Computed values

Formula & Symmetry & Case & Functional & Remark & Result & expt. \\
\hline
Mg2Ta3WN6 & P63/mcm & - & DFT (r2SCAN) & - & formation energy from the elements -1.15 eV/atom & - \\
InAl3P4 & P-43m & Pb on P's site & r2SCAN, against HSE06's band edges & - & position of the defect's donor level below E$_{CBM}$ 1.69 eV; acceptor level above the VBM 1.31 eV; depth of the defect's deepest level from the nearer band edge 1.10 eV & - \\
trigonal UV$_{2}$O$_{6}$ & P-31m & - & DFT (r2SCAN) & - & D$_{calc}$ 7.01 g/cc; E$_{hull}$ (compound itself excluded from the hull) 1 meV/atom; E$_{coh}$ 6.55 eV/atom & - \\
monoclinic Ti$_{6}$C$_{3}$N$_{2}$H & C2/m & (131) face, slab: large & BEEF-vdW, on RPBE's structures & - & H adsorption energy (BEEF-vdW) 0.05 eV & - \\
Y2Si2O7 & P21/m & interstitial S & the study of a defect (r2SCAN, against HSE06's band edges) & - & defect formation energy at mid-gap under the most favorable growth conditions 3.33 eV; interstitial formation energy at mid-gap (elemental reference) 3.33 eV & - \\
Zr15TiO32 & P1 & - & G0W0 with spin-orbit coupling & - & calculated bandgap energy 4.96 eV & - \\
tetragonal UNi$_{2}$Ge$_{2}$ & I4/mmm & - & r2SCAN+rVV10 & - & crystal elongation from the Wulff construction 1; flatness of the equilibrium crystal habit 1.41; ⟨γ⟩_Wulff 1.65 J/m2; E$_{f}$ of a 5 nm nanoparticle -0.304 eV/atom; Wulff shape sphericity Ψ 0.92 & - \\
orthorhombic Sr$_{3}$Bi$_{2}$O & Cmcm & - & r2SCAN+rVV10 & - & calculated bandgap energy 0.00 eV & - \\
orthorhombic Ta$_{3}$CAs & Cmcm & no spin & DFT (r2SCAN) & - & D$_{calc}$ 14.28 g/cc; E$_{coh}$ 7.39 eV/atom; total DOS at the Fermi energy 0.387 per eV per atom & - \\
orthorhombic Sm$_{2}$Pd$_{5}$Cu$_{5}$ & Cmmm & (130) face & DFT (r2SCAN) & - & surface energy γ 1.46 J/m2 & - \\
tetragonal Tl$_{24}$Hg$_{7}$SnBr$_{40}$ & I-4m2 & (112) face & DFT (r2SCAN) & perhaps lowered by a distortion & surface energy γ 0.12 J/m2 & - \\
monoclinic TiNb$_{4}$C$_{4}$ & C2/m & (101) face & RPBE & - & RPBE molecular adsorption energy of NH$_{3}$ -0.63 eV & - \\
trigonal CaPt$_{6}$B$_{4}$ & P-3m1 & - & DFT (r2SCAN) & - & crystal elongation from the Wulff construction 1.48; flatness of the equilibrium crystal habit 1; percentage of total facet area from the dominant form in the equilibrium morphology 28 %; ⟨γ⟩_Wulff 1.26 J/m2; E$_{f}$ of a 5 nm nanoparticle -0.294 eV/atom; Wulff shape sphericity Ψ 0.96 & - \\
lanthanum borogermanate stillwellite & P3$_{1}$ & - & r2SCAN+rVV10 & - & mean atomic volume 12.1 A^3/atom & volume = 12.23 Å³/atom (diffraction) \\
monoclinic NiMnP$_{2}$O$_{7}$ & C2 & neutral missing oxygen atom (VO), O-rich & r2SCAN+U & - & formation energy 4.34 eV & - \\
orthorhombic BaLaAuS$_{3}$ & Cmcm & - & r2SCAN+rVV10 & no self-trapped carrier was found & hole self-trapping energy 0.00 eV & - \\
triclinic Cu$_{2}$ZnSnTe$_{2}$Se$_{2}$ & P1 & - & r2SCAN+rVV10 & - & elastic shear modulus 25 GPa; elastic modulus 67 GPa & - \\
RbAlO2 & Fd-3m & - & HSE06+D3 & - & formation energy from the elements -2.69 eV/atom & - \\
tetragonal Ti$_{3}$SiN & P4/mmm & (001) face & the study of adsorption in HSE06+D4 (starting from r2SCAN's structures) & - & ΔE$_{ads}$ of H (HSE06-D4) -0.79 eV & - \\
tetragonal KAgSe & P4/nmm & - & hybrid DFT (HSE06) & - & calculated minimum vertical gap between the valence and conduction bands 1.43 eV; calculated band gap in the presence of spin-orbit coupling 1.34 eV & - \\
orthorhombic Y$_{11}$Pd$_{4}$Cd$_{9}$ & Cmmm & - & DFT (r2SCAN) & - & D$_{calc}$ 6.89 g/cc; E$_{hull}$ (compound itself excluded from the hull) -16 meV/atom; E$_{coh}$ 3.56 eV/atom; total DOS at the Fermi energy 0.70 per eV per atom & - \\
tetragonal HeCa$_{3}$Al$_{2}$O$_{6}$ & I4/mmm & (001) face & DFT (r2SCAN) & - & surface energy γ 1.00 J/m2 & - \\
tetragonal AgCdGaSe$_{3}$ & I-42d & (110) face & DFT (r2SCAN) & - & surface energy γ 0.34 J/m2 & - \\
brownmillerite Sr$_{2}$ScGaO$_{5}$ & - & - & the study of doping limits (r2SCAN, against HSE06's band edges) & - & upper limit of the Fermi level under n-type doping, measured down from the CBM 0.71 eV; p-type Fermi-level pinning energy above the valence-band maximum 0.59 eV & - \\
tetragonal Sc$_{2}$Pt$_{2}$Sn & P4/mbm & (201) face & DFT (r2SCAN) & - & surface energy γ 1.24 J/m2 & - \\
orthorhombic HfTiSb & Pnma & - & DFT (r2SCAN) & - & B$_{0}$ 125 GPa & - \\
orthorhombic CaTi$_{2}$O$_{5}$ & Pbam & - & DFT (r2SCAN) & - & elastic shear modulus 69 GPa; elastic modulus 179 GPa & - \\
tetragonal Fe$_{4}$Co$_{5}$ & I4/mmm & (109) face & DFT (r2SCAN) & - & workfunction 4.90 eV & - \\
SrGa2S4 & Cccm & - & r2SCAN+rVV10 & - & mean atomic volume 23.4 A^3/atom & - \\
La3Ni2Si3 & Cmcm & - & DFT (r2SCAN) & - & formation energy from the elements -0.74 eV/atom & - \\
hexagonal Nb$_{2}$Mn$_{3}$Al & P6$_{3}$/mmc & - & DFT (r2SCAN) & - & E$_{form}$ of the lowest-energy stoichiometric antisite pair 0.19 eV & - \\
hexagonal ScMoN$_{2}$ & P6$_{3}$/mmc & - & DFT (r2SCAN) & - & elastic shear modulus 127 GPa; elastic modulus 330 GPa & - \\